Simulation summary

Ca3Co2H12 (P-3m1, #164)
functional: r²SCAN
effective mass of electrons in the (001) plane: 0.93 m_0
m_e* along c: 1.7 m_0

V3Mn2Rh (P4/mmm)
functional: r²SCAN
vanadium 3d density of states at the Fermi energy per eV per vanadium atom: 0.62
manganese 3d density of states at the Fermi energy per eV per manganese atom: 0.40
rhodium 4d density of states at the Fermi energy per eV per rhodium atom: 0.45

Sn3TeS2 (Immm, #71)
functional: r²SCAN+rVV10
CIELAB lightness L*: 82
CIE a*: 0.00
CIELAB yellow-blue coordinate b*: -2
CIELAB chroma: 2

KMnSn3O8 (Cm)
functional: r²SCAN+U
K 3p PDOS per atom integrated over occupied states: 6.0
normalized first moment of the occupied K 3p projected density of states about the VBM: -14.12 eV
Mn 3d PDOS per atom integrated over occupied states: 4.9
normalized first moment of the occupied Mn 3d projected density of states about the VBM: -4.46 eV
Sn 5s PDOS per atom integrated over occupied states: 0.6
normalized first moment of the occupied Sn 5s projected density of states about the VBM: -8.59 eV

LuSc2N3 (P-3m1, #164)
functional: r²SCAN shifted to the HSE06 gap
theoretical onset energy in excess of the band gap E_g: 0.96 eV
energy at which direct absorption first reaches 10 per micrometre: 1.90 eV
589 nm absorption coefficient due to k-conserving transitions: 17 per μm
ideal solar conversion efficiency of a 0.5 micron thick PV cell without phonon-assisted absorption: 9.6 %

Ni5PdPt6 (Immm, #71)
functional: r²SCAN
nickel 3d density of states at the Fermi energy per eV per nickel atom: 1.26
palladium 4d density of states at the Fermi energy per eV per palladium atom: 0.82
platinum 5d density of states at the Fermi energy per eV per platinum atom: 0.57

KSn2VCl8 (P-1, #2)
functional: r²SCAN+U+rVV10
average volume per atom: 26.6 Å^3/atom

CaAsP (Pm)
functional: r²SCAN
K_0: 55 GPa

MgPd9Zn2 (P4/mmm, #123)
functional: r²SCAN
reflectance at 450 nm: 61 %
reflectance at 550 nm: 61 %
reflectance at 633 nm: 61 %
reflectance at 650 nm: 62 %

Ti6NSe2 (C2/m)
functional: r²SCAN
K_0: 153 GPa

dicopper tin trisulfide (Cu2SnS3) (Cmc2_1, #36)
functional: r²SCAN
44 component of the elastic stiffness tensor in Voigt notation: 23.1 GPa
55 component of the elastic stiffness tensor in Voigt notation: 24.3 GPa
66 component of the elastic stiffness tensor in Voigt notation: 27.7 GPa

NiPt2Zn (Pmmm)
functional: r²SCAN
average volume per atom: 13.7 Å^3/atom

C6H16Cl2N2O3 (P2_1, #4)
functional: r²SCAN+rVV10
bandgap pressure coefficient α_P: -26.9 meV/GPa
theoretical band-gap deformation potential dE_g/d ln V: 0.50 eV
theoretical a_V (lowest direct gap): 0.50 eV
bulk modulus: 18.7 GPa

K2UCl4F2 (P-1, #2)
functional: r²SCAN+U
⟨V_Bader⟩(K): 22.1 Å³
⟨V_Bader⟩(U): 18.6 Å³
⟨V_Bader⟩(Cl): 33.5 Å³
⟨V_Bader⟩(F): 17.5 Å³

Mg2Pd5Pt5 (C2/m, #12)
functional: r²SCAN
⟨V_Bader⟩(Mg): 5.1 Å³
⟨V_Bader⟩(Pd): 15.8 Å³
⟨V_Bader⟩(Pt): 18.5 Å³

Gd2PCl2 (P-3m1), 155Gd Mössbauer spectrum
functional: r²SCAN+rVV10
Gd Mössbauer isomer shift with respect to a source in SmPd3: 0.59 mm/s
quadrupolar coupling constant at the Gd nucleus: 0.85 mm/s
zz component of the Gd electric-field-gradient tensor in its principal axis system: 1.93 ×10²¹ V/m²
EFG asymmetry parameter η at the Gd site: 0.22

NaNdO2 (I41/amd)
functional: r²SCAN shifted to the HSE06 gap
RI (long-wavelength limit): 1.86
high-frequency dielectric constant: 3.47
index of refraction n for 589 nm light: 1.90
optical birefringence (λ → ∞): 0.026
refractive-index anisotropy at 589 nm: 0.028
V-number: 35

IrSbS (Pca2_1, #29), Ir-193 Moessbauer spectrometry
functional: r²SCAN
isomer shift at Ir nuclei with respect to a metallic Ir absorber: -0.72 mm/s

C30H24CoN8O10 (P-1)
functional: r²SCAN+rVV10
24 component of the elastic stiffness tensor in Voigt notation: 24.5 GPa
25 component of the elastic stiffness tensor in Voigt notation: -16.0 GPa
26 component of the elastic stiffness tensor in Voigt notation: -10.3 GPa
34 component of the elastic stiffness tensor in Voigt notation: 13.8 GPa
35 component of the elastic stiffness tensor in Voigt notation: -18.8 GPa
36 component of the elastic stiffness tensor in Voigt notation: -16.3 GPa

Sn2GeTe3 (Pm, #6), Sn-119 Moessbauer spectrometry
functional: r²SCAN+rVV10
mean IS (vs. CaSnO3 or SnO2): 3.42 mm/s

Rb5Cl2F3 (C2/m, #12)
functional: HSE
theoretical band gap: 6.56 eV

Ba5Ru2O9Br2 (P6_3/mmc, #194)
functional: r²SCAN
bandgap pressure coefficient α_P: -10.9 meV/GPa
theoretical band-gap deformation potential dE_g/d ln V: 0.55 eV
theoretical a_V (lowest direct gap): 0.52 eV
log-log slope of magnetic moment versus volume: 0.11
bulk modulus: 50.9 GPa

Hf5C4N (Immm, #71)
functional: r²SCAN
unscreened plasma energy of the conduction electrons: 4.55 eV
smallest principal Drude plasma energy ħω_p: 3.93 eV
ħω of the lowest plasmon: 21.75 eV
solar energy absorption of an opaque layer: 56 %
T_lum (film thickness 10 nm): 39 %
spectral extent of optical hyperbolicity: 0.00 eV

Sr2Mg3Ir2 (C2/m), 193Ir Mössbauer spectrum
functional: r²SCAN
isomer shift at Ir nuclei with respect to a metallic Ir absorber: 1.17 mm/s

C14H34B18CoOS4 (P1, #1)
functional: r²SCAN+rVV10
nearest-neighbour bond length d(Co–C): 2.02 angstrom

Sn(CH3)2(SCN)2 (Pmmn, #59)
functional: r²SCAN+rVV10
average volume per atom: 13.5 Å^3/atom
measured: volume = 13.92 Å³/atom (174 K, diffraction)

SrRuGa3 (C2/m, #12)
functional: r²SCAN
ε_2 at 3 eV excluding the intraband (Drude) term: 17
ε_2 at 5 eV excluding the intraband (Drude) term: 8.6

Ba3LaSn2O9 (P-3m1)
functional: r²SCAN
Drude plasma energy ħΩ_p: 0.90 eV
rms band velocity at the Fermi level: 0.99 ×10⁵ m/s
interconnect figure of merit ρλ: 64.8 ×10⁻¹⁶ Ω m²
lowest free-carrier plasma energy: 0.72 eV
maximum plasma energy ħω_p: 0.98 eV
resistivity–mean free path product along the best axis: 56.0 ×10⁻¹⁶ Ω m²

LuScS2Cl2 (Pmm2, #25)
functional: r²SCAN+rVV10
in-plane electron effective mass: 1.4 m_0
electron DOS mass m_de: 2.2 m_0
effective density of states at the conduction band edge at 300 K: 8.2e+19 cm⁻³
energy separation to the next conduction band: 0.29 eV
hole eff. mass: 0.81 m_0
in-plane m_h*: 0.54 m_0

Cs2KAm2Si4O14 (Cmmm)
functional: r²SCAN
magnetic moment: 0.39 μB/atom

Li2CrV(P2O7)2 (P1, #1)
functional: r²SCAN+U shifted to the HSE06 gap
RI (long-wavelength limit): 1.66
high-frequency dielectric constant: 2.76
index of refraction n for 589 nm light: 1.68
optical birefringence (λ → ∞): 0.037
refractive-index anisotropy at 589 nm: 0.042
V-number: 47

BaIn3Ga (Cmcm)
functional: r²SCAN
modulus of the gallium nuclear quadrupole coupling e²Qq/h: 6.47 MHz
highest-frequency Ga NQR line: 3.41 MHz